Q: What does GFN1-xTB (tight binding) give for a bromine substitutional on selenium (Br_{Se}) (4-fold site) in hexagonal Ti3Se4 [No. 176] (1/16 substitution)?
A: The density of states within about 0.4 eV of the Fermi energy is 2.906 states/eV per atom.

Q: What does OFR2 give for monoclinic Co2Y4Mg3 [No. 10]?
A: The density of states within about 0.4 eV of the Fermi energy is 0.908 states/eV per atom.

Task: estimate the hybrid DFT (HSE06) result for the neutral carbon vacancy (V_{C}) in Hf3C2Sn MAX phase (calculated in a cell of 36 atoms).
Answer: density of states within about 0.4 eV of the Fermi energy 0.277 states/eV per atom

Task: estimate the DFT-PBEsol result for a neutral Au vacancy (site 3 of 3) in Pd3Au2Al [C2/m] (36-atom cell).
Answer: density of states within about 0.4 eV of the Fermi energy 0.313 states/eV per atom

Q: What does GFN1-xTB (tight binding) give for Sb substituting for Se (next to 3 W) in TaW3S4Se4 [Pmm2] (1 in 8)?
A: The density of states within about 0.4 eV of the Fermi energy is 0.446 states/eV per atom.

Task: estimate the DFT (r2SCAN) result for Co3Cu5 [R-3m].
Answer: density of states within about 0.4 eV of the Fermi energy 0.511 states/eV per atom, spin polarisation of the electronic states near the Fermi level -46.93 % and largest on-site spin moment 1.856 μ_B

Task: estimate the DFT (r2SCAN) result for monoclinic WTl2Cl4Br2 [No. 12].
Answer: density of states within about 0.4 eV of the Fermi energy 0.792 states/eV per atom

Experiment gives FeCuSb (P4/nmm) an ordered moment of 1.5 μB (for Fe, neutron powder diffraction).
Q: What does SOGGA give for rhombohedral FeCuSb [No. 166]?
A: The density of states within about 0.4 eV of the Fermi energy is 0.767 states/eV per atom, the spin polarisation of the electronic states near the Fermi level is -40.15 % and the largest on-site spin moment is 1.783 μ_B.

Task: estimate the BEEF-vdW result for the neutral molybdenum vacancy (V_{Mo}) in orthorhombic ordered W0.6Mo0.4Ge0.2Si1.8 [No. 42] (calculated in a cell of 45 atoms).
Answer: density of states within about 0.4 eV of the Fermi energy 0.148 states/eV per atom

Q: What does r²SCAN+D3(BJ) give for rhodium on a lattice site (Rh_{Sn}) in alpha-Sn [No. 227] (1/32 substitution)?
A: The density of states within about 0.4 eV of the Fermi energy is 0.216 states/eV per atom.

Q: What does MS-PBEl give for a vanadium substitutional on niobium (site 1 of 2) in monoclinic WNbS4 [No. 8] (1/6 substitution)?
A: The density of states within about 0.4 eV of the Fermi energy is 0.260 states/eV per atom, the spin polarisation of the electronic states near the Fermi level is -14.73 %, the net μ_spin per cell is 3.042 μ_B and the largest on-site spin moment is 1.371 μ_B.

Task: estimate the DFT-PBEsol result for a neutral Fe vacancy (site 1 of 4) in Fe7Ni [R-3m] (32-atom cell).
Answer: density of states within about 0.4 eV of the Fermi energy 1.107 states/eV per atom, spin polarisation of the electronic states near the Fermi level -12.80 %, net μ_spin per cell 67.09 μ_B and largest on-site spin moment 2.582 μ_B

Task: estimate the rMS-RPBEl result for an iron substitutional on chromium (Fe_{Cr}) (8-fold site) in tetragonal Cr3Mo4 [No. 139] (1/15 substitution).
Answer: density of states within about 0.4 eV of the Fermi energy 0.760 states/eV per atom, spin polarisation of the electronic states near the Fermi level 3.20 %, net μ_spin per cell 2.362 μ_B and largest on-site spin moment 2.188 μ_B

Task: estimate the r²SCAN+D3(BJ)+SOC result for rhombohedral Ga2ZnAuSc4 [No. 166].
Answer: density of states within about 0.4 eV of the Fermi energy 0.598 states/eV per atom

Task: estimate the DFT (LDA) result for a neutral Ni vacancy (6-fold site) in AgNi5Te8 [I-4m2] (28-atom cell).
Answer: density of states within about 0.4 eV of the Fermi energy 0.638 states/eV per atom

Task: estimate the vdW-DF result for a zinc substitutional on indium (Zn_{In}) in monoclinic InPtF6 [No. 12] (1/4 substitution).
Answer: density of states within about 0.4 eV of the Fermi energy 0.397 states/eV per atom

Q: What does DFT (r2SCAN) give for cubic In3Se4 [No. 215]?
A: The density of states within about 0.4 eV of the Fermi energy is 0.327 states/eV per atom, the modulus of rigidity (Hill average) is 2.97 GPa, the Young's modulus (Voigt–Reuss–Hill average) is 8.61 GPa, the C11 is 30.24 GPa, the C12 is 27.14 GPa and the C44 is 4.58 GPa.

Task: estimate the DFT (r2SCAN) result for Sc5TiIn6 [Immm] (remark: doubtful).
Answer: density of states within about 0.4 eV of the Fermi energy 0.495 states/eV per atom and spin polarisation of the electronic states near the Fermi level 35.82 %

Q: What does DFT-PBEsol give for a cobalt substitutional on iron (Co_{Fe}) (10-fold site) in orthorhombic Fe6B2Si [No. 71] (1/24 substitution)?
A: The density of states within about 0.4 eV of the Fermi energy is 1.004 states/eV per atom, the spin polarisation of the electronic states near the Fermi level is -12.44 %, the net μ_spin per cell is 33.53 μ_B and the largest on-site spin moment is 1.711 μ_B.

Task: estimate the r²SCAN+SOC result for SrZn11 [I41/amd].
Answer: density of states within about 0.4 eV of the Fermi energy 0.181 states/eV per atom

Q: What does HSE12s give for Y2Ir4CuP3 [P-4m2]?
A: The density of states within about 0.4 eV of the Fermi energy is 0.223 states/eV per atom.

Task: estimate the rev-vdW-DF2 result for monoclinic ordered TiBr1.5Cl0.5I [No. 6] (remark: doubtful: the cells may differ in a second way, such as a distortion that only some of them made, so their differences needn't come from the stated change).
Answer: density of states within about 0.4 eV of the Fermi energy 0.940 states/eV per atom and formation energy referenced to the Cmcm phases of TiBr2I and TiCl2I -0.759 meV per atom

Q: What does HISS give for a molybdenum substitutional on niobium (Mo_{Nb}) in tetragonal NbTiCN [No. 109] (1/8 substitution)?
A: The density of states within about 0.4 eV of the Fermi energy is 0.258 states/eV per atom.

Task: estimate the DFT (r2SCAN) result for N substituting for C in Y6C2PS3 [C2/m] (1 in 6).
Answer: density of states within about 0.4 eV of the Fermi energy 0.200 states/eV per atom